Computed values

TM predicts that the (111) cubic ordered W0.5Mo0.5 surface (Fd-3m, cubic) (3.6 Å thin film) has a WF of 4.25 eV. PBEsol gives the (11-20) hexagonal AuSrAs surface (P6_3/mmc, hexagonal) (11.1 Å thin film) a WF of 3.79 eV. r2SCAN gives the neutral nitrogen vacancy (site 1 of 3) in trigonal WNb5C3N3 (P3m1, trigonal) (48 atoms per supercell, pure elements as reference) a formation energy of 3.81 eV. HSE06 gives the (110) orthorhombic ZnSr2PAs surface (Cmc2_1, orthorhombic) (12.2 Å thin film) an E_vac − E_CBM of 1.73 eV. PBEsol predicts that the neutral titanium vacancy (site 7 of 7) in triclinic VTi7C2N6 (P1, triclinic) (simulation box of 32 atoms) has a DOS within ~0.4 eV of EF of 0.368 states/eV per atom. SevenNet-l3i5 (machine-learned potential) predicts that trigonal Ni5Pd (P-3m1, trigonal) has a Hill shear modulus of 72.26 GPa, a VRH-averaged elastic modulus E of 195.3 GPa, a C11 of 335.9 GPa, a C12 of 177.5 GPa, a C13 of 143.2 GPa and a C33 of 374.8 GPa. HSE06 gives the (11-20) surface of Hf3ZrBi2As2 (P3m1) (3.9 Å film) a WF of 4.41 eV. HSE06 predicts that gallium-site molybdenum in rocksalt gallium(III) nitride (1 out of 27) (remark: doubtful) has a theoretical width of the largest electronic gap close to EF of 1.033 eV. In experiments on undoped GaN (P63mc), the band gap is 3.39 eV (300 K). r2SCAN predicts that orthorhombic AgLi2NaI4 (Aem2, orthorhombic) has a Hill shear modulus of 3.88 GPa, a VRH-averaged elastic modulus E of 10.79 GPa, a ν (Hill average) of 0.391, an aggregate compressional wave velocity VP of 2.405 km/s, a transverse acoustic velocity vT in polycrystalline form of 1.017 km/s and a Debye temperature from elastic wave velocities of 103.6 K. r2SCAN predicts that a neutral Pt vacancy (site 1 of 3) in PdPt3Ge2 (Pmc21) (24-atom cell) has a DOS within ~0.4 eV of EF of 0.214 states/eV per atom. r2SCAN gives the neutral molybdenum vacancy (site 3 of 4) in tetragonal Mo7Ta (P4/mmm, tetragonal) (simulation box of 32 atoms) a DOS within ~0.4 eV of EF of 0.597 states/eV per atom. LDA gives the neutral hafnium vacancy in cubic Al4TaHf (F-43m, cubic) (simulation box of 48 atoms) a DOS within ~0.4 eV of EF of 0.411 states/eV per atom. PBEsol gives chromium-site niobium in hexagonal CrMoC2 (P6_3/mmc, hexagonal) (1 out of 8) a DOS within ~0.4 eV of EF of 0.569 states/eV per atom. r2SCAN gives Cu2Sb3 (R-3c) an average volume per atom of 21.6 Å^3/atom. PET-MAD-S 1.6 (machine-learned potential) predicts that Au4Ag (I4/m) has an E_form of -0.02 eV per atom. r2SCAN gives tellurium-site bromine in chalcopyrite copper indium telluride (1 out of 16) a theoretical width of the largest electronic gap close to EF of 0.234 eV and a theoretical energy of the lowest unoccupied state relative to the highest occupied state of 0.000 eV. When undoped CuInTe2 (I-42d) is measured, the band gap is 1.06 eV. HSE06+D3 gives rhombohedral HfSeHI (R3m, rhombohedral) an average volume per atom of 20.4 Å^3/atom. vdW-DF predicts that the (110) tetragonal Co2RhSc3 surface (P4/mmm, tetragonal) (8.8 Å thin film) (remark: doubtful: it includes the strain energy of another functional's geometry) has a specific surface energy of 1.81 J m⁻². HISS gives the (010) orthorhombic Al6Cu5Rh surface (Cmmm, orthorhombic) (18.9 Å thin film) a DOS within ~0.2 eV of EF of 0.176 states/eV per atom. rVV10 predicts that a sheet of monoclinic Zr3S2Se3Te (Cm, monoclinic) (number of layers: 2) has an energy of cleavage of 0.39 J m⁻². r2SCAN gives the neutral oxygen vacancy in tetragonal Cd2OTe (I-42d, tetragonal) (simulation box of 32 atoms) a DOS within ~0.4 eV of EF of 0.043 states/eV per atom. HLE16 predicts that beryllium-site manganese in zincblende beryllium sulphide (F-43m, cubic) (1 out of 27) has a net spin magnetization integrated over the cell of 5.003 μ_B and a largest local spin magnetic moment μ_spin of 4.476 μ_B. r²SCAN+rVV10 predicts that Y7Ni2Se2 (Imm2) has a DOS within ~0.4 eV of EF of 0.806 states/eV per atom. r2SCAN predicts that a neutral cobalt-on-molybdenum antisite (14-fold site) in orthorhombic Co3Mo4 (Cmmm, orthorhombic) (cobalt-rich, 28 atoms/cell) has a formation energy of -0.04 eV. r2SCAN gives the neutral manganese vacancy in tetragonal Pd3Pt4Mn (I4/mmm, tetragonal) (simulation box of 32 atoms) an average displacement of first-nearest-neighbor atoms away from the defect site of -0.034 Å and a largest displacement of a host atom of 0.071 Å. HSE06 gives orthorhombic NiRu6Ta5 (Immm, orthorhombic) a DOS within ~0.4 eV of EF of 0.420 states/eV per atom. HSE06 gives MgSiO3 post-perovskite (Cmcm) a lattice constant a of 2.679 Å, a b-axis length of 9.081 Å and a c lattice constant of 6.642 Å. v2-sregTM gives the (11-20) rhombohedral AlNdH6 surface (R-3m, rhombohedral) (15.7 Å thin film) a largest local spin magnetic moment μ_spin of 2.775 μ_B. rVV10 predicts that a neutral Hf vacancy (site 2 of 3) in Hf3S4Te2 (P3m1) (36-atom cell, from the pure elements) (remark: doubtful: the cell, or its vacuum, may be too small for this result) has a formation energy of 7.14 eV. PET-OMat-S (machine-learned potential) predicts that a neutral aluminum-on-niobium antisite in tetragonal AlIr2NbSr (I-4m2, tetragonal) (25 atoms per supercell, pure elements as reference) has a formation energy of -0.58 eV. HSE06 gives the (110) cubic zinc peroxide surface (6.9 Å thin film) a specific surface energy of 1.28 J m⁻². HSE06 gives the (010) monoclinic Cu2MgSiSe3Te surface (Cm, monoclinic) (4.1 Å thin film) an E_vac − E_CBM of 3.42 eV.